Computed values

SrLaH5 (P4/mmm) / r²SCAN / volume: 13 Å³ per atom
Cd3(OH)6·2H2O (P-1) / r2SCAN+D4 / volume: 9 Å³ per atom
Zn3(AsO4)2 (zinc arsenate) (P-3) / r²SCAN / volume: 13 Å³ per atom [observed: Zn3(AsO4)2 (P21/c): volume = 13.25 Å³/atom (diffraction)]
Ta7Mo2Sb (P4/nmm) / r2SCAN+rVV10 / volume: 18 Å³ per atom
PbZnF4 (I4_1/a) / r²SCAN / volume: 15 Å³ per atom
Zr2Co (I4/mcm) / r²SCAN / volume: 18 Å³ per atom [observed: volume = 18.62 Å³/atom (diffraction)]
Ni3Ag2Ge (P-3) / r2SCAN+rVV10 / volume: 13 Å³ per atom
Ga2TeS2 (I4_1md) / r²SCAN / volume: 26 Å³ per atom